Calculations on the (0001) surface of Ta2MoCo9 [P-3m1] (18.6 Å film) with PBEsol yield an electronic DOS in a window of about ±0.2 eV centered on the Fermi energy of 1.160 states/eV per atom.
Calculations on the neutral oxygen interstitial (O(i)) in hexagonal AlGaN2Ti4 [P-6m2, #187] (vs. pure elements, 32 atoms/cell) with PBEsol yield a formation enthalpy of -3.21 eV.
Calculations on monoclinic Ge2H6KRb [Pm, #6] with PET-OMat-S+D3(BJ) (machine-learned potential) yield a compression modulus of 13 GPa.
Calculations on a (100) film of TiCo4Ge6 (about 9 Å thick (on the ordered crystal's own axes), with Pd for the outermost Co) with HSE06 yield a theoretical E_gap of 0.00 eV.
Calculations on a substitutional zinc atom (ZnW) (12-fold site) in β-tungsten (site fraction 1/32) with PBEsol yield an electronic DOS in a window of about ±0.4 eV centered on the Fermi energy of 0.454 states/eV per atom.
Calculations on tetragonal CaGe6Mg8Sr [I4/mmm, #139] with PBEsol yield a compression modulus of 52 GPa.
Calculations on a (10-10) slab of hexagonal Hf6PtSe2 [P-62m, #189] (12.8 Å slab) with HSE06 yield a theoretical E_gap of 0.00 eV.
Calculations on sulfur on the oxygen site (SO) (site 2 of 4) in rhombohedral potassium iodate [R3, #146] (site fraction 1/24) with HISS (remark: doubtful: the cell isn't fully relaxed) yield a theoretical largest gap near EF of 4.531 eV and a theoretical highest occupied to lowest unoccupied eigenvalue gap of 4.531 eV. When undoped KIO3 (P1) is measured, the optical gap is 4.02 eV (single crystal, 298 K, optical absorption edge).
With r2SCAN+rVV10, we obtain for silver on the copper site (AgCu) in triclinic CuNbO3 [P-1, #2] (site fraction 1/6) a theoretical largest gap near EF of 1.320 eV and a theoretical highest occupied to lowest unoccupied eigenvalue gap of 1.320 eV. When undoped CuNbO3 (C2/m) is measured, the band gap is 2.0 eV.
Calculations on monoclinic Ag4Hg2SSe3Sn2Te4 [Cm, #8] with r²SCAN (remark: doubtful: it includes the strain energy of another functional's geometry) yield a ΔHf of -0.22 eV per atom.
Calculations on a (100) slab of tetragonal AlCoGe [P4/nmm, #129] (11.7 Å slab) with SOGGA yield an electronic DOS in a window of about ±0.2 eV centered on the Fermi energy of 0.563 states/eV per atom, a spin polarisation near the Fermi level of 2.67 % and a maximum local spin moment of 0.143 μ_B.
With HSE06, we obtain for orthorhombic Co2InNi2Sb2Sn [Pmm2, #25] a theoretical E_gap of 0.00 eV.